* C8H5NO6 in C2/c: DFT-HSE06 computed smallest direct band-gap energy Eg,dir 4.50 eV, computed band gap with SOC 4.50 eV
* InTl2KF6 in I4/m, no. 87: DFT-HSE06 computed smallest direct band-gap energy Eg,dir 5.19 eV, computed band gap with SOC 5.01 eV, computed direct gap Eg,dir with spin-orbit coupling included 5.01 eV
* MnCsSe2 in C2/c, no. 15: DFT-HSE06 computed smallest direct band-gap energy Eg,dir 1.11 eV
* MoIn2Ra3O9 in P-3m1, no. 164: DFT-r2SCAN computed smallest direct band-gap energy Eg,dir 2.13 eV, computed band gap with SOC 1.98 eV
* AgNiFeF6 in P-31c: DFT-HSE06 computed smallest direct band-gap energy Eg,dir 3.26 eV
* C7H6AgNO2 in Pna2_1, no. 33: DFT-HSE06 computed smallest direct band-gap energy Eg,dir 3.69 eV, computed band gap with SOC 3.67 eV
* Li8Sb2Po in Immm, no. 71: DFT-HSE06 computed smallest direct band-gap energy Eg,dir 1.42 eV, computed band gap with SOC 1.12 eV, computed direct gap Eg,dir with spin-orbit coupling included 1.41 eV
* bismuth niobate (BiNbO4) in C2/c, no. 15: DFT-HSE06 computed smallest direct band-gap energy Eg,dir 3.72 eV, computed band gap with SOC 3.07 eV, computed direct gap Eg,dir with spin-orbit coupling included 3.25 eV [observed: BiNbO4 (phase not stated): band gap 2.6 eV; BiNbO4 (P-1): optical gap 3.36 eV (at an unstated temperature, by diffuse reflectance, on a polycrystal)]
* MoVTiO6 in P4_2nm, no. 102: DFT-HSE06 computed smallest direct band-gap energy Eg,dir 1.72 eV
* Ga3InNa2I6 in C2/m, no. 12: r²SCAN+rVV10 computed smallest direct band-gap energy Eg,dir 1.76 eV, computed band gap with SOC 1.71 eV
* SrCdP2O7 in P21/c: DFT-HSE06 computed smallest direct band-gap energy Eg,dir 5.68 eV, computed band gap with SOC 5.68 eV
* Sc4SeS5 in C2/m: DFT-HSE06 computed smallest direct band-gap energy Eg,dir 0.99 eV, computed band gap with SOC 0.96 eV
* Bi4GeTe7 in P-3m1: DFT-HSE06 computed smallest direct band-gap energy Eg,dir 0.95 eV, computed band gap with SOC 0.00 eV [observed: band gap 0.22 eV (0 K, intrinsic conductivity against temperature), band gap 0.22 eV (0 K)]
* C12H28O4P2S4 in P-1, no. 2: DFT-HSE06 computed smallest direct band-gap energy Eg,dir 4.21 eV, computed band gap with SOC 4.22 eV
* Mn2H2I7 in P1, no. 1: DFT-HSE06 computed smallest direct band-gap energy Eg,dir 0.38 eV
* Cu4P3Se4 in P-1: DFT-HSE06 computed smallest direct band-gap energy Eg,dir 1.91 eV, computed band gap with SOC 1.69 eV
* PdAc3O6 in P-1, no. 2: DFT-HSE06 computed smallest direct band-gap energy Eg,dir 1.38 eV
* PtK2TeS in Imm2, no. 44: DFT-HSE06 computed smallest direct band-gap energy Eg,dir 2.57 eV, computed band gap with SOC 1.84 eV, computed direct gap Eg,dir with spin-orbit coupling included 2.33 eV
* VTl2Br4 in Pbam, no. 55: r²SCAN+U+rVV10 computed smallest direct band-gap energy Eg,dir 1.46 eV, computed band gap with SOC 1.18 eV
* C6H18Cl4CoN2 in P-1, no. 2: DFT-HSE06 computed smallest direct band-gap energy Eg,dir 4.77 eV
* HgCu2GeTe2Se2 in C2, no. 5: DFT-HSE06 computed smallest direct band-gap energy Eg,dir 0.43 eV, computed band gap with SOC 0.31 eV, computed direct gap Eg,dir with spin-orbit coupling included 0.31 eV
* potassium manganese fluoride (KMnF3) in Imma, no. 74: r²SCAN+U computed smallest direct band-gap energy Eg,dir 4.26 eV
* TiPbLi4O6 in C2, no. 5: DFT-HSE06 computed smallest direct band-gap energy Eg,dir 3.93 eV, computed band gap with SOC 3.74 eV, computed direct gap Eg,dir with spin-orbit coupling included 3.94 eV
* GaK5O4 in Pmmn, no. 59: DFT-HSE06 computed smallest direct band-gap energy Eg,dir 3.45 eV, computed band gap with SOC 3.45 eV